Simulation summary

formula; symmetry; system; theory; result; experiment
α-quartz SiO2; P3221; -; DFT-LDA; computed band gap 5.62 eV; band gap = 9.0 eV (quartz, approximate)
rock-salt ScN; Fm-3m; (001) plane strained biaxially by -3%; GGA-PBE; lowest optical phonon at the zone centre (negative if imaginary) 204.7 cm⁻¹; -
Ba3TaTi2O9; P4/mmm; at p = 6 GPa; r2SCAN meta-GGA; "lattice constant a 3.995 Å; lattice constant c 12.01 Å; density 7.214 g/cm³; mean distance to the nearest neighbour 2.137 Å; shortest distance from Ta to its first shell of neighbours 1.982 Å; longest distance from Ta to its first shell of neighbours 1.997 Å"; -
CdZn3O4; P3m1; +4.5% uniaxial strain parallel to [0001]; PET-OMAD-S+D3(BJ) (machine-learned potential); lowest optical phonon at the zone centre (negative if imaginary) 43.28 cm⁻¹; -
tetragonal PbVO3; -; (001) plane strained biaxially by +2.25%; r2SCAN meta-GGA; net magnetic moment 0.00 μB per atom; -
Al2ZrO5; Cmcm; -; r2SCAN meta-GGA; "lattice constant a 3.633 Å; lattice constant b 9.535 Å; lattice constant c 10.30 Å; density 4.193 g/cm³; mean distance to the nearest neighbour 1.883 Å; shortest distance from Al to its first shell of neighbours 1.816 Å"; -
TlLi3Se2; Cmme; -; HSE03; computed band gap 0.50 eV; -
B2 CuPd; -; (001) plane strained biaxially by -2%; MEAM (force field); volume 12.7 Å³ per atom; unstrained CuPd (Pm-3m): volume = 13.34 Å³/atom (diffraction)